formula; space group; system; functional; remark; theoretical min. direct gap [eV]; experiment
CsCdI2Br; #47; -1.2% uniaxial strain along [010]; LDA; -; 1.230; -
ordered In0.5Al0.5Sb; #160; -; revPBE; -; 0.268; -
SiO2; #33; +3% uniaxial strain along [001]; PBE; -; 5.487; unstrained SiO2 (P42/mnm): optical gap = 8.75 eV (single crystal, 290 K, optical absorption threshold)
rhombohedral Ba2BiTaO6; -; -; PBE; -; 2.578; Ba2BiTaO6 (R-3): band gap = 3.2 eV (film, 40 nm, optical absorption)
chalcopyrite AgGaSe2; -; -2.4% biaxial strain in the (001) plane; PBEsol; -; 0.267; unstrained AgGaSe2 (chalcopyrite, I-42d): band gap = 1.83 eV (300 K)
GeF2; #62; -; rev-vdW-DF2; -; 4.421; -
wurtzite InP; #186; +1.6% uniaxial strain along [1-100]; r2SCAN; -; 1.018; InP (P63mc): band gap = 1.42 eV (nanostructure, 300 K, photoluminescence)
CsPbBr2Cl; #123; +2% biaxial strain in the (110) plane, other dimensions held; HSE06; -; 2.095; unstrained CsPbBr2Cl (alloy, Pnma): band gap = 2.59 eV
ordered Mg0.8Zn0.2O; #139; -; LDA; -; 3.719; -
MgO; -; -; PBE0; -; 6.959; band gap = 7.7 eV (approximate)
SnGe2O6; #5; -; r2SCAN; -; 3.359; -
Ga3AlO6; R3; +0.75% uniaxial strain along [0001]; HSE06@PBE; -; 5.168; Al0.5Ga1.5O3 (alloy, monoclinic beta, C2/m): band gap = 5.15 eV (film, XPS energy loss onset)
ordered Mg0.5Zn0.5GeO3; #146; on the lattice of MgZnSn2O6; PBEsol; -; 1.796; -
LiCuBr2; -; free-standing 2D crystal, -0.5% uniaxial strain in its plane, at right angles to a shortest lattice vector; GLLB-SC; -; 5.006; -
ordered Ge0.5Si0.5O2; #65; -2% uniaxial strain along [001]; HSE06@PBE; -; 5.117; -
GaAl2BN4; #156; -; rev-vdW-DF2; -; 1.587; -
Al3As2Sb; Cm; -; GW (G0W0@PBEsol); -; 1.624; -
MgCd2Zn3Se6; #157; -1.2% uniaxial strain along [1-100]; HSE06@PBE; -; 2.142; -
Ge6S3SeTe2; #12; -; rev-vdW-DF2; -; 0.186; -
ZrO2; #137; +3% uniaxial strain along [001], other dimensions held; GW (G0W0@PBE); -; 5.728; ZrO2 (tetragonal, P42/nmc): smallest direct gap = 5.87 eV (film, nanostructure, 5 nm layers in Al2O3 nanolaminate, Al2O3 absorption subtracted, optical transmission and reflection)
AlB3P4; #215; -; GW (G0W0@PBE); -; 1.691; -
ordered InP0.4As0.6; #44; +1.5% biaxial strain in the (010) plane, other dimensions held; HSE06; -; 0.517; InP0.4As0.6 (alloy, F-43m): band gap = 0.79 eV (film, 77 K, photoluminescence)
ordered Al0.5In0.5GaO3; #164; +1% biaxial strain in the (0001) plane, other dimensions held; GLLB-SC; -; 4.226; -
HfPtSe4; #10; +0.8% biaxial strain in the (100) plane; PBEsol; doubtful: the gap is so narrow that the bands may be crossed or inverted; 0.496; -
ordered In0.25Al0.75N; #156; at 6 GPa; HSE06; -; 2.633; -
BaAl2ZrO6; R32; -; HSE06; -; 4.628; -
Ta3NbO10; Amm2; -2.4% biaxial strain in the (001) plane; HSE06@PBE; -; 4.969; -
Pb6SnS7; #148; -3% uniaxial strain along [11-20]; HSE06; -; 0.476; -
Ge2SSe; Amm2; -; r2SCAN; -; 1.115; Ge2SSe (alloy, Pnma): smallest direct gap = 1.38 eV (polarised absorption and photoreflectance)
beta-HgS; #216; on the lattice of CdS; HSE03; -; 0.267; HgS (F-43m): optical gap = 0.54 eV (film, absorption edge from transmission and reflection)
WS2; -; free-standing 2D crystal, +1.5% biaxial strain in its plane; HSE06; -; 2.284; -
ZrPtS2Se2; -; free-standing 2D crystal, on the lattice of ZrSnS2Se2; PBE; -; 0.761; -